{"formula": "diphosphorus pentoxide (P2O5)", "sg": "C2, No. 5", "experiment": "P2O5 (Pnma): volume = 11.50 Å³/atom (233 K, diffraction)", "xc": "r2SCAN+rVV10", "volume [Å³ per atom]": 11.9}
{"formula": "calcium ferrate(IV) (CaFeO3)", "sg": "R-3c, No. 167", "xc": "r²SCAN", "magnetic moment [μB per atom]": 0.77}
{"formula": "calcium ferrite (CaFe2O4)", "sg": "Fd-3m, No. 227", "case": "compare: mixture", "xc": "LDA against the same mixture", "energy in LDA above the mixture of its competing phases [meV per atom]": 95}
{"formula": "CuTlLi2Cl4", "sg": "I-42m, No. 121", "xc": "r²SCAN", "density [g/cm³]": 3.81, "energy above competing phases [meV/atom]": 69, "cohesive energy [eV/atom]": 3.21}
{"formula": "K2C2", "sg": "Pnma", "xc": "r²SCAN", "magnetic moment [μB per atom]": 0.00}
{"formula": "RuNi2Li3O6", "sg": "C2, No. 5", "xc": "r2SCAN+U", "largest atomic moment [μB]": 1.68, "lead of parallel spins over the best other order [meV per magnetic atom]": -43}
{"formula": "Li6CuN3", "sg": "P2/c", "xc": "r²SCAN", "formation energy [eV per atom]": -0.16}
{"formula": "chromium monosulfide (CrS)", "sg": "R3m, No. 160", "experiment": "CrS (monoclinic, C2/c): formation enthalpy = -155.6 kJ/mol, or -0.8063 eV/atom (298 K)", "xc": "r²SCAN", "formation energy [eV per atom]": -0.83}
{"formula": "MnSr2O3F", "sg": "P4/nmm, No. 129", "xc": "r2SCAN+U+rVV10", "theoretical least direct gap [eV]": 1.50}
{"formula": "potassium fluorohafnate (K2HfF6)", "sg": "Cmcm, No. 63", "experiment": "K2HfF6 (C2/c): density = 4.76 g/cm³", "xc": "GGA-PBE", "density [g/cm³]": 4.51, "energy above competing phases [meV/atom]": 18, "cohesive energy [eV/atom]": 5.08}
{"formula": "Gd2O2Se", "sg": "P-3m1", "xc": "GGA-PBE", "density [g/cm³]": 7.74, "energy above competing phases [meV/atom]": -88, "cohesive energy [eV/atom]": 6.30}
{"formula": "ordered Sn0.25Si0.75S2", "sg": "I-4, No. 82", "xc": "r2SCAN+rVV10", "magnetic moment [μB per atom]": 0.00}